Calculated properties

magnesium metavanadate (C2/m, #12) (+1.6% uniaxial strain along [100]) was studied in PBEsol, where its cell parameter a equals 10.04 Å, its cell length b equals 3.462 Å, its c equals 6.973 Å, its theoretical density equals 3.072 g/cm^3, its average nearest-neighbor distance equals 1.736 Å and its shortest center-to-vertex distance in the Mg coordination polyhedron equals 2.028 Å. Measurements on MgV2O6 (C2/m) find a = 9.279, b = 3.502, c = 6.731 Å (powder, X-ray diffraction, on the paper's own axes).